With r2SCAN meta-GGA, we obtain for Sc3Mn2IrSnGe2 in Amm2 a magnetization M of 0.76 μB/atom.

With HSE06 hybrid DFT, we obtain for MnCo5Tl6 in Cmmm a magnetization M of 1.23 μB/atom.

Calculations on PtCo2Pd in P3m1 (on the lattice of FeCo2Pd) with HSEsol yield a magnetization M of 1.15 μB/atom.

Calculations on MnPt2 in I41/amd with OFR2 yield a magnetization M of 0.00 μB/atom.

Calculations on Fe2Pt3Pd7 in C2/m (in the Fe2Pt3Ni7 lattice) with r2SCAN+rVV10 yield a magnetization M of 0.78 μB/atom.

Calculations on Rb2CoF6 in Fm-3m (-1.2% uniaxial strain along [001]) with r2SCAN+rVV10 yield a magnetization M of 0.56 μB/atom.

With DFT-LDA, we obtain for MnCo3 in P4/mmm a magnetization M of 1.81 μB/atom. Experiment gives Co0.75Mn0.25 (alloy, Fm-3m) a saturation moment per atom of 0.5 μB (magnetisation).

With B1WC, we obtain for KFeO6Cl in P312 (at 5 GPa) a magnetization M of 0.22 μB/atom.